We ran r²SCAN on ordered CaPb₂TeSe₁.₅S₀.₅ (Pmmm) and found that its calculated band gap is 1.1 eV. We ran HSE06 on a (112̄0)-oriented surface of ordered In₀.₂₅Al₀.₇₅P₀.₇₅Sb₀.₂₅ (R3m) (6.1 Å thick film) and found that its calculated band gap is 0.8 eV. When GaRuU (P6̄2m) is calculated with PBEsol, the calculated band gap is 0.0 eV. In experiments on it, the band gap is 0 eV (ZrNiAl type, a metal, no gap). When BK₃P₂ (C2/c) is calculated with HISS, the calculated band gap is 2.6 eV. We ran rev-vdW-DF2+SOC on a two-dimensional (2D) nanosheet of MnSbTe (P3m1) (3-layer slab) and found that its calculated band gap is 0.0 eV. We ran HSE06 on a (001)-oriented surface of CaNiSi₂ (Cmcm) (7.8 Å thick film) and found that its calculated band gap is 0.0 eV. When CdEuPb (P6₃mc) is calculated with HSEsol, the calculated band gap is 0.0 eV. When elpasolite Cl₆Cs₂NaU is calculated with HSE06, the calculated band gap is 2.8 eV. When a (010)-oriented surface of ClCsF₂ (Pnnm) (7.6 Å thick film) is calculated with r²SCAN, the calculated band gap is 4.4 eV. We ran PBEsol on the (110) surface of Hf2Au3 (I4/mmm) (9.8 Å film) and found that its calculated band gap is 0.0 eV. When a (010)-oriented surface of CoSiTi (P2₁/m) (7.3 Å thick film) is calculated with vdW-DF2, the calculated band gap is 0.0 eV. When a (110)-oriented surface of Ag₃Cu (P4/mmm) (6.0 Å thick film) is calculated with HSE06, the calculated band gap is 0.0 eV. We ran HISS on a (110)-oriented surface of Al₅CoRh₄ (P4/mmm) (8.3 Å thick film) and found that its calculated band gap is 0.0 eV. When HfTiAg2 (Cmm2) is calculated with AM05, the calculated band gap is 0.0 eV. We ran sX-LDA on a (100)-oriented surface of BeSSe₂Zn₂ (Imm2) (7.6 Å thick film) and found that its calculated band gap is 3.2 eV. We ran HISS on a (001)-oriented surface of Li₂O (P4₂/mnm) (18.4 Å thick film) and found that its calculated band gap is 5.2 eV. Measurements on bulk Li2O (Fm-3m) find an optical gap of 6.6 eV (optical absorption).